DFT results

Ge substituting for Ga in zinc-blende GaAs [F-43m] (3.7% Ge) was studied in r2SCAN, where its calculated largest energy gap near the Fermi level equals 0.584 eV and its calculated energy gap between occupied and unoccupied states equals 0.000 eV. Measurements on undoped GaAs (sphalerite, F-43m) find a band gap of 1.42 eV (298 K).
A neutral Ge-on-Si antisite (site 4 of 4) in Ge2Si [P3m1] (48-atom cell) was studied in PBE0, where its calculated largest energy gap near the Fermi level equals 1.460 eV and its calculated energy gap between occupied and unoccupied states equals 1.460 eV.
Within PBEsol, a F atom occupying an O lattice site (FO) (3-fold site) in polar orthorhombic ZrO2 (12.5% F doping) (remark: doubtful) is found to have a calculated largest energy gap near the Fermi level of 3.013 eV and a calculated energy gap between occupied and unoccupied states of 0.097 eV. In experiments on undoped ZrO2 (phase not stated), the band gap is 5.8 eV (indirect).
Within mBJ, a Ge atom occupying a Ga lattice site (GeGa) in AlGaO3 [R3c] (1/8 substitution) is found to have a calculated largest energy gap near the Fermi level of 3.982 eV and a calculated energy gap between occupied and unoccupied states of 0.667 eV. When AlGaO3 (alloy, R-3c) is measured, the band gap is 6.45 eV (film, XPS energy-loss onset).
Neutral P on the Sb site (PSb) in ordered InSb0.25P0.75 [P-43m] (32-atom simulation cell) was studied in B3LYP, where its calculated largest energy gap near the Fermi level equals 1.016 eV and its calculated energy gap between occupied and unoccupied states equals 1.016 eV.
Within LDA, a neutral vacant Cu site (VCu) in chalcopyrite GaCuSe2 (32-atom simulation cell) is found to have a calculated largest energy gap near the Fermi level of 0.409 eV and a calculated energy gap between occupied and unoccupied states of 0.000 eV. Experimentally, undoped GaCuSe2 (chalcopyrite, I-42d) has a band gap of 1.63 eV (298 K, one of two listed values).
Within PBEsol, antiferroelectric orthorhombic HfPbO3 is found to have a calculated largest energy gap near the Fermi level of 2.634 eV and a calculated energy gap between occupied and unoccupied states of 2.634 eV. When it is measured, the band gap is 3.4 eV (perovskite, optical measurement).
MnLi2Na4BrCl7 [P42/mmc] (intermediate pair) was studied in r2SCAN, where its calculated largest energy gap near the Fermi level equals 3.748 eV and its calculated energy gap between occupied and unoccupied states equals 3.748 eV.
A neutral vacant Si site (VSi) in stishovite (SiO2) [P42/mnm] (24-atom simulation cell) was studied in LDA (remark: doubtful: the moment doesn't fit the electron count, so bands are partly filled on this k-mesh), where its calculated largest energy gap near the Fermi level equals 5.715 eV and its calculated energy gap between occupied and unoccupied states equals 0.000 eV. Measurements on undoped SiO2 (P42/mnm) find an optical gap of 8.75 eV (single crystal, 290 K, optical absorption threshold).
Within r2SCAN, Bi substituting for Zn (next to 4 S) in Zn5S3Se2 [I-4m2] (1 in 25) is found to have a calculated largest energy gap near the Fermi level of 1.712 eV and a calculated energy gap between occupied and unoccupied states of 0.226 eV.
Within HSE06, a neutral vacant O site (VO) in ordered Hf0.5Zr0.5O2 [I41/a] (24-atom simulation cell) is found to have a calculated largest energy gap near the Fermi level of 3.215 eV and a calculated energy gap between occupied and unoccupied states of 1.918 eV.
Within r2SCAN, ordered Hf0.5Zr0.5GeO4 [C2] is found to have a calculated largest energy gap near the Fermi level of 4.691 eV and a calculated energy gap between occupied and unoccupied states of 4.691 eV.